With r2SCAN+rVV10, we obtain for KNaSO4 in P3m1 a V/N of 13.5 Å³/atom. Measurements on it find a volume of 13.96 Å³/atom (diffraction).
With r2SCAN, we obtain for Li2BeSe2 in P-4m2 a high-frequency dielectric constant ε∞ of 5.40.
Calculations on Ac3GaN in Pm-3m with r2SCAN+rVV10 yield a V/N of 29.2 Å³/atom.
With HSE06, we obtain for HgVO3 in P-1 a theoretical minimum direct energy gap of 3.04 eV.